Computed values

Q: What does r2SCAN+rVV10 give for AuTiSe4 (space group C2/m) (no spin)?
A: The density is 7.03 g/cm³ and the cohesive energy of the solid is 3.87 eV/atom.

Q: What does DFT (r2SCAN) give for Ru3Ge2 (space group I4/mmm, #139)?
A: The density is 10.92 g/cm³, the E_hull (compound itself excluded from the hull) is 142 meV per atom, the cohesive energy of the solid is 5.40 eV/atom and the total DOS at the Fermi energy is 0.85 per eV per atom.

Q: What does DFT (r2SCAN) give for Mn8Si (space group R-3m, #166)?
A: The net magnetization is 0.00 μB/atom.

Q: What does DFT (r2SCAN) give for BaMo2O6 (space group R3m, #160)?
A: The formation enthalpy is -2.38 eV/atom.

Q: What does DFT (r2SCAN) give for YFeScCrN4 (space group Cmc2_1, #36)?
A: The volume per atom is 11.2 Å³ per atom.

Q: What does DFT (r2SCAN) give for the (101) surface of KBa3La4V8O24 (space group P4/mmm)?
A: The surface energy γ is 1.24 J/m^2.

Q: What does DD-r2SCANH give for titanium(IV) oxide (space group I-42d, #122)?
A: The calculated bandgap energy is 6.22 eV.
Measurements on TiO2 (phase not stated) find a band gap of 3.0 eV (298 K).

Q: What does r2SCAN+U give for RaMnFe4O8 (space group P31c, #159)?
A: The maximum local magnetic moment is 3.98 μB, the magnetization is 0.00 T and the E(lowest non-FM order) − E(FM) is -297 meV per magnetic atom.

Task: estimate the r2SCAN+rVV10 result for the (0001) surface plane of melonite (nickel ditelluride) (no spin).
Answer: electron work function 4.72 eV
In experiments on it, the work function is 4.5 eV (single crystal, (0001) face, 300 K, low-energy cutoff in two-photon photoemission).

Q: What does DFT (r2SCAN) give for Ti5Mn7Sn4 (space group P-43m, #215)?
A: The formation enthalpy is -0.24 eV/atom.

Task: estimate the PBEsol+DMFT at 600 K with J = 1.05 eV and a fixed double counting, paramagnetic result for Fe4GaS8 (space group F-43m) (j: 1.05, double counting: fixed, bands: pbesol, kelvin: 600).
Answer: DMFT-calculated electronic gap of the paramagnet 0.0 eV, DFT+DMFT mass enhancement factor 1.50, Sommerfeld parameter γ per f.u. in dynamical mean-field theory (DMFT) 36.2 mJ/(mol K²), largest PM-state long-lived site magnetic moment along one axis calculated with DMFT 0.44 μB and maximum instantaneous local moment along a single axis (DMFT) 1.84 μB

Q: What does r2SCAN+rVV10 give for Rh3V2O10 (space group P42/mnm)?
A: The density is 6.29 g/cm³, the cohesive energy of the solid is 5.41 eV/atom and the total DOS at the Fermi energy is 0.371 per eV per atom.

Task: estimate the DFT-PBEsol result for hexaboron monoxide (space group R-3m, #166).
Answer: volume per atom 7.3 Å³ per atom
As measured, it has a volume of 7.34 Å³/atom (diffraction).

Task: estimate the DFT (r2SCAN) result for (NO2)2Zr4(NO3)(PO4)2F11 (space group P1).
Answer: formation enthalpy -2.46 eV/atom

Q: What does DFT (r2SCAN) give for CuIrO3 (space group P2/m)?
A: The density is 9.23 g/cm³, the E_hull (compound itself excluded from the hull) is 87 meV per atom, the cohesive energy of the solid is 4.70 eV/atom and the total DOS at the Fermi energy is 0.35 per eV per atom.

Q: What does DFT (r2SCAN) give for Cu2Mo3TeS4 (space group P6/mmm)?
A: The density is 4.70 g/cm³, the cohesive energy of the solid is 4.08 eV/atom and the total DOS at the Fermi energy is 0.248 per eV per atom.